{"compound": "trigonal PtCoCu₂Al₆ intermetallic", "space_group": "No. 156", "method": "PBEsol", "mean density of states in a window of roughly ±0.2 eV centred on EF [states/eV per atom]": 0.237}
{"compound": "monoclinic Hf₄SSe₉Zr", "space_group": "No. 8", "method": "r²SCAN+D3(BJ)", "heat of formation [eV/atom]": -1.6}
{"compound": "CdGa2", "space_group": "I4/mmm", "method": "WC", "remark": "doubtful: it includes the strain energy of another functional's geometry", "heat of formation [eV/atom]": 0.0}
{"compound": "C5H4O3", "space_group": "P21/c", "method": "r²SCAN+D3(BJ)", "remark": "doubtful", "electron effective mass [mₑ]": 3.04}
{"compound": "cubic tantalum vanadium carbide (Ta₃VC₄)", "space_group": "No. 221", "method": "TM", "heat of formation [eV/atom]": -0.6}
{"compound": "tetragonal RuCuAl₃ intermetallic", "space_group": "No. 107", "method": "r2SCAN", "density [g/cm³]": 6.033, "mean nearest-neighbour distance [Å]": 2.555, "cell parameter a [Å]": 3.122, "cell parameter along the c axis [Å]": 13.87, "mean distance between the ruthenium site and the 14 closest atoms [Å]": 2.773}
{"compound": "FeCo2Ni", "space_group": "I-4m2", "system": "+0.8% biaxial strain in the (001) plane", "method": "PBEsol+DMFT", "calculated VBM–CBM gap [eV]": 0.0}
{"compound": "tetragonal Sr₂Au₁₀AlGa intermetallic", "space_group": "No. 115", "system": "-3% axial strain along [001] at fixed cross-section", "method": "PBEsol", "mean density of states in a window of roughly ±0.4 eV centred on EF [states/eV per atom]": 0.343, "uniaxial stress (tension positive) [GPa]": -7.016}
{"compound": "3R-AgInO₂", "system": "+2.25% shear deformation between [11̄00] and [112̄0]", "method": "r2SCAN", "electron effective mass [mₑ]": 0.32}
{"compound": "cubic cobalt copper aluminum oxide (CoCuAl₄O₈)", "space_group": "No. 216", "method": "PBEsol", "magnetic moment [μ_B/atom]": 0.3}
{"compound": "orthorhombic V₆MnCo intermetallic", "space_group": "No. 65", "system": "Cmmm ordering", "method": "PBEsol", "mean density of states in a window of roughly ±0.4 eV centred on EF [states/eV per atom]": 0.872, "ΔE vs. P4/mmm order [meV/atom]": -0.304}
{"compound": "cubic lead niobium oxide (PbNbO₃)", "space_group": "No. 221", "method": "LDA", "mean density of states in a window of roughly ±0.2 eV centred on EF [states/eV per atom]": 0.407}
{"compound": "Ga3Al2As2Sb3", "space_group": "I-4m2", "method": "r2SCAN", "aggregate shear-wave velocity VS [km s⁻¹]": 2.756, "θD from elastic constants [K]": 305.6}
{"compound": "MnAl2SnO6", "space_group": "R3", "method": "HSE06", "elastic modulus C44 [GPa]": 91.88, "maximum local spin moment [μB]": 4.362, "ν (Hill average)": 0.275, "polycrystalline longitudinal sound velocity [km s⁻¹]": 7.900, "aggregate shear-wave velocity VS [km s⁻¹]": 4.404, "θD from elastic constants [K]": 679.3}
{"compound": "PbAg2GeO4", "space_group": "I222", "method": "SevenNet-0 (machine-learned potential)", "lowest q = 0 optical phonon frequency ν_opt (minus sign if imaginary) [cm⁻¹]": -35.32}
{"compound": "Ba3HfMn2O9", "space_group": "P3m1", "method": "HSE06", "calculated minimum direct energy gap [eV]": 2.847, "maximum local spin moment [μB]": 2.930}
{"compound": "orthorhombic NiO₃Se", "space_group": "No. 62", "system": "(001) plane strained biaxially by -4.5%, remaining dimensions unchanged", "method": "r²SCAN+rVV10", "remark": "not the ground state; doubtful", "electron effective mass [mₑ]": 2.19}
{"compound": "Sc2AuGa3", "space_group": "P3m1", "method": "PET-MAD-S 1.6 (machine-learned potential)", "bulk modulus K [GPa]": 89}
{"compound": "monoclinic rubidium sodium cadmium telluride (RbNaCdTe₂)", "space_group": "No. 8", "method": "r2SCAN", "remark": "doubtful", "hole conductivity effective mass (directional harmonic mean) [mₑ]": 0.680}
{"compound": "trigonal BaHfN₂O₈", "space_group": "No. 164", "method": "LDA", "remark": "doubtful: it includes the strain energy of another functional's geometry", "heat of formation [eV/atom]": -1.7}
{"compound": "orthorhombic Ta₃AgAu₂Zn₆ intermetallic", "space_group": "No. 65", "method": "PET-OMat-S (machine-learned potential)", "polycrystalline shear modulus in the Voigt-Reuss-Hill approximation [GPa]": 47.56, "E_VRH [GPa]": 127.0, "ν (Hill average)": 0.335, "polycrystalline longitudinal sound velocity [km s⁻¹]": 3.942, "aggregate shear-wave velocity VS [km s⁻¹]": 1.965, "θD from elastic constants [K]": 259.7}
{"compound": "rhombohedral Hf₂Ni₃Cu₃ intermetallic", "space_group": "No. 155", "method": "AM05", "mean density of states in a window of roughly ±0.2 eV centred on EF [states/eV per atom]": 0.442}
{"compound": "monoclinic As₂Mo₂P", "space_group": "No. 8", "method": "MACE-MPA-0 (machine-learned potential)", "polycrystalline shear modulus in the Voigt-Reuss-Hill approximation [GPa]": 60.13, "E_VRH [GPa]": 159.1, "max. Γ phonon freq. (computed cell) [cm⁻¹]": 309.8, "total energy with respect to the Imm2 configuration with 30% unlike-atom pairs [meV/atom]": -32.07, "ν (Hill average)": 0.323, "polycrystalline longitudinal sound velocity [km s⁻¹]": 5.565}
{"compound": "monoclinic lithium calcium iron oxide (LiCaFeO₃)", "space_group": "No. 5", "method": "rigid-ion Morse (force field)", "bulk modulus K [GPa]": 117}
{"compound": "K2AgAuSe2", "space_group": "P-6m2", "method": "r2SCAN", "bulk modulus K [GPa]": 34}
{"compound": "FePd6Sb", "space_group": "P4/mmm", "system": "+3% biaxial strain in the (001) plane", "method": "PBEsol", "mean density of states in a window of roughly ±0.2 eV centred on EF [states/eV per atom]": 0.680, "spin polarisation of the electronic states near the Fermi level [%]": -35.57, "maximum local spin moment [μB]": 3.433, "E_strain [meV/atom]": 14.59, "direction-averaged in-plane stress σip (positive for tension) [GPa]": 4.730}
{"compound": "tetragonal tungsten vanadium oxide (WVO₄)", "space_group": "No. 109", "system": "ε_[100] = -1.5%, uniaxial", "method": "r2SCAN", "cell volume per atom [Å³ per atom]": 10}
{"compound": "tetragonal Ta₅Ga₃ intermetallic", "space_group": "No. 140", "method": "r2SCAN", "heat of formation [eV/atom]": -0.3, "experimental value": "formation enthalpy = -226.4 kJ/mol (powder, direct synthesis calorimetry at 1373 K)"}
{"compound": "Zr4S6SeTe", "space_group": "P3m1", "method": "rev-vdW-DF2", "cell volume per atom [Å³ per atom]": 24}
{"compound": "trigonal In₂PdAu₃Sn₃ intermetallic", "space_group": "No. 156", "method": "rev-vdW-DF2", "mean density of states in a window of roughly ±0.2 eV centred on EF [states/eV per atom]": 0.354}
{"compound": "trigonal S₂Se₄TiW₂", "space_group": "No. 156", "method": "mTASK", "mean density of states in a window of roughly ±0.2 eV centred on EF [states/eV per atom]": 0.253}
{"compound": "HfZrNbSb", "space_group": "I4/mmm", "system": "on the lattice of ZrTiNbSb", "method": "SOGGA", "calculated VBM–CBM gap [eV]": 0.0}